Calculated properties

[DFT (r2SCAN)] Ti6Fe7 [I4/mmm]: mean atomic volume = 13 Å³/atom
[r²SCAN+rVV10] InS (indium monosulfide) [R-3m]: mean atomic volume = 26 Å³/atom [experimental value: InS (Pnnm): volume 23.29 Å³/atom (diffraction)]
[hybrid DFT (HSE06)] Ag2InAlO4 [P-3m1]: mean atomic volume = 13 Å³/atom
[DFT (r2SCAN)] Pb₆SnAs₇ [R-3]: mean atomic volume = 26 Å³/atom
[optB86b-vdW] RhPt2 [P-3m1]: mean atomic volume = 15 Å³/atom
[DFT (r2SCAN)] YThH₄ [P4/mmm]: mean atomic volume = 13 Å³/atom
[DFT (r2SCAN)] W₂IrB₆ [Cmcm]: mean atomic volume = 9 Å³/atom
[DFT (r2SCAN)] HgZnTe2 [I-42d]: mean atomic volume = 32 Å³/atom
[r²SCANh] BaSrAuSb [P4/nmm]: mean atomic volume = 33 Å³/atom
[DFT (r2SCAN)] AlB2-type titanium diboride: mean atomic volume = 9 Å³/atom [experimental value: volume 8.59 Å³/atom (diffraction)]
[DFT (r2SCAN)] NdBO3 [Pnma]: mean atomic volume = 12 Å³/atom [experimental value: volume 11.73 Å³/atom (diffraction)]
[DFT (r2SCAN)] LiC₈ [P6/mmm]: mean atomic volume = 9 Å³/atom
[DFT (r2SCAN)] RbNa₂PO₄ [Pmn2₁]: mean atomic volume = 15 Å³/atom
[DFT (r2SCAN)] SrLaSe2 [P4/mmm]: mean atomic volume = 29 Å³/atom
[DFT (r2SCAN)] Pb2GeO6 [P42/mnm]: mean atomic volume = 12 Å³/atom
[hybrid DFT (HSE06)] NaAlSi₇P₂ [R3m]: mean atomic volume = 21 Å³/atom
[DFT (r2SCAN)] Ag₂PS₃ (silver hexathiohypodiphosphate) [P2₁/c]: mean atomic volume = 21 Å³/atom [experimental value: volume 20.92 Å³/atom (diffraction)]
[DFT (r2SCAN)] FeBe₂ [Fd-3m]: mean atomic volume = 9 Å³/atom [experimental value: FeBe2 (P63/mmc): volume 8.84 Å³/atom (diffraction)]
[DFT-PBEsol] Mo₃N₂ [R-3m]: mean atomic volume = 11 Å³/atom
[r²SCAN+U] MgVO₃ [Pnma]: mean atomic volume = 10 Å³/atom [experimental value: MgVO3 (Cmmm): volume 13.88 Å³/atom (diffraction)]
[r²SCAN+rVV10] Sm₂Hg₂W₃O₁₂(SO₄) [P1]: mean atomic volume = 14 Å³/atom
[hybrid DFT (HSE06)] BiTa₃Se₆ [P6₃/mcm]: mean atomic volume = 23 Å³/atom
[rev-vdW-DF2] IrS₂ (iridium disulfide) [P-3m1]: mean atomic volume = 17 Å³/atom [experimental value: IrS2 (Pnma): volume 16.54 Å³/atom (diffraction)]
[DFT (r2SCAN)] Cu₃TiTa₃O₁₁ [Cc]: mean atomic volume = 11 Å³/atom
[r²SCAN+D3] NaBaAsTe₃ [P-3]: mean atomic volume = 35 Å³/atom
[DFT (r2SCAN)] Pd₂InSn [Fm-3m]: mean atomic volume = 18 Å³/atom
[rev-vdW-DF2] PtRhSe2 [R3m]: mean atomic volume = 20 Å³/atom
[DFT (r2SCAN)] Pd₃PtI₄Br₄ [P2₁]: mean atomic volume = 32 Å³/atom
[DFT (r2SCAN)] LiBa₂UO₄N [Cmme]: mean atomic volume = 16 Å³/atom
[hybrid DFT (HSE06)] CsNbMoTe₄ [Pbcm]: mean atomic volume = 33 Å³/atom
[r²SCAN+U] Ba₃WO₆ (tribarium tungstate) [C2/c]: mean atomic volume = 16 Å³/atom
[DFT (r2SCAN)] BaMg5As4 [P-3m1]: mean atomic volume = 24 Å³/atom